Computed values

Within PBEsol, K4H3F [I4/mmm] (P = 6 GPa) is found to have a volume of 17 Å³ per atom.

Within r2SCAN, GePb4C4Sn [I-4] is found to have a volume of 20 Å³ per atom.

Within HISS, Nb2WB6 [R-3m] is found to have a volume of 9 Å³ per atom.

SrSc2S2Se2 [Cccm] was studied in r2SCAN, where its hole mass (harmonic mean over directions) equals 1.466 m_e and its highest zone-centre vibration of the computed cell equals 381.6 cm⁻¹.

In3Ga5P2As6 [R3m] (-0.8% (0001) biaxial strain) was studied in r2SCAN, where its energy relative to the unstrained cell equals 1.448 meV/atom and its mean in-plane stress, positive in tension equals -1.214 GPa.

Within optB88-vdW, In2Ga3BP6 [Pmm2] is found to have a volume of 21 Å³ per atom.

Within rigid-ion Morse (force field), Mg6TiO8 [Fm-3m] (remark: without LO-TO splitting) is found to have a top optical phonon of 781 cm⁻¹.

Within PBEsol, TlSrSCl [R3m] (using the KSrSCl cell parameters) is found to have a computed smallest direct gap of 2.290 eV.

Within r2SCAN, CoPtF6 [R-3] (+0.8% (10-10) biaxial strain) is found to have a largest spin moment on one atom of 2.690 μB, an energy relative to the unstrained cell of 0.411 meV/atom and a mean in-plane stress, positive in tension of 0.662 GPa.

Ti3Cu [I4/mmm] was studied in OFR2, where its volume equals 15 Å³ per atom. When Ti3Cu (P4/mmm) is measured, the volume is 15.53 Å³/atom (diffraction).

Ga2AlP3 [I-4m2] was studied in r2SCAN, where its lattice constant a equals 3.862 Å, its lattice constant c equals 16.35 Å, its density equals 3.532 g/cm³, its mean distance to the nearest neighbour equals 2.362 Å, its shortest distance from Al to its first shell of neighbours equals 2.363 Å and its longest distance from Al to its first shell of neighbours equals 2.363 Å.

Mg3La [Fm-3m] was studied in r2SCAN, where its lowest optical phonon at the zone centre (negative if imaginary) equals 169.9 cm⁻¹.

ZrRhPt [P6_3/mmc] was studied in vdW-DF-cx, where its density of states within about 0.2 eV of the Fermi level equals 0.604 states/eV per atom.

O1-NiO2 [P-3m1] (+1.5% shear strain between [11-20] and [0001]) was studied in rVV10 (remark: doubtful: it relaxed to a cell whose proportions differ from the given one's by over 8%; without LO-TO splitting), where its top optical phonon equals 617 cm⁻¹.

RuIrGa2 [P4/mmm] was studied in LDA (VWN), where its density of states within about 0.2 eV of the Fermi level equals 0.454 states/eV per atom and its mean Fermi velocity equals 5.269 10⁵ m/s.

SrRhZnAl2 [I4mm] was studied in PBEsol, where its elastic constant C33 equals 118.7 GPa, its elastic constant C44 equals 41.91 GPa, its Poisson's ratio (Hill average) equals 0.293, its longitudinal speed of sound in a polycrystal equals 4.742 km/s, its transverse speed of sound in a polycrystal equals 2.563 km/s and its elastic Debye temperature equals 316.0 K.